Calculated properties

## NaSrIn$_{3}$P$_{4}$ (space group P-43m), +1% biaxial strain in the (001) plane
GGA-PBE results
volume: 28.7 Å³ per atom

## Ga$_{2}$AlN$_{3}$ (space group Immm)
GGA-PBEsol results
remark: without LO-TO splitting
highest Γ-point phonon frequency: 605 cm-1

## Cd$_{3}$ZnTe$_{2}$Se$_{2}$ (space group Cmm2)
PBE0@PBE results
calculated E$_{gap}$: 1.92 eV

## Sr$_{2}$HfTiO$_{6}$ (space group P4/mmm)
GGA-PBE results
volume: 13.2 Å³ per atom

## FeCoMnNi (space group Pmmm), on the lattice of FeCoPtNi
WC results
density of states within about 0.2 eV of the Fermi energy: 1.733 states/eV per atom
average v$_{F}$: 2.255 10⁵ m/s
DOS spin polarization near E$_{F}$: -2.50 %
largest atomic spin magnetic moment: 2.578 Bohr magnetons

## Fe$_{3}$CoZr$_{2}$O$_{8}$ (space group C2/c)
r²SCAN results
total magnetic moment per atom: 0.07 μB/atom

## In6Sn (space group C2/m)
MACE-MPA-0 (machine-learned potential) results
remark: doubtful: it relaxed to a cell whose proportions differ from the given one's by over 8%
volume: 27.3 Å³ per atom

## ScInN$_{2}$ (space group Pmn2$_{1}$), +0.8% uniaxial strain along [001]
r²SCAN results
hole effective mass (harmonic mean over directions): 1.060 m_0
strain-induced change in total energy: 0.232 meV/atom
uniaxial normal stress (compression negative): 0.631 GPa

## HfZrO$_{4}$ (space group I4$_{1}$/a), +1% uniaxial strain along [001]
r²SCAN results
average electron effective mass: 0.93 m_0

## Sr$_{2}$NbTiO$_{6}$ (space group P4/mmm)
GGA-PBE results
volume: 12.9 Å³ per atom

## CaAg$_{3}$ (space group I4/mmm)
PW91 results
remark: doubtful: it relaxed to a cell whose proportions differ from the given one's by over 8%
volume: 20.6 Å³ per atom

## In$_{4}$PAs$_{3}$ (space group P3m1)
GGA-PBE results
remark: without LO-TO splitting
highest Γ-point phonon frequency: 297 cm-1

## HgI2, sheet
GLLB-SC results
remark: doubtful
hole effective mass (harmonic mean over directions): 0.862 m_0

## Mg$_{3}$Zn$_{2}$O$_{5}$ (space group R-3m)
vdW-DF-cx results
ΔE$_{f}$: -2.38 eV atom⁻¹

## marcasite-type OsSb$_{2}$, -1% uniaxial strain along [100]
GGA-PBEsol results
volume: 21.2 Å³ per atom
observed: unstrained OsSb2 (Pnnm): volume 21.26 Å³/atom (diffraction)

## PbAl$_{2}$TiO$_{6}$ (space group P4/mmm)
GGA-PBE results
remark: doubtful
average electron effective mass: 1.19 m_0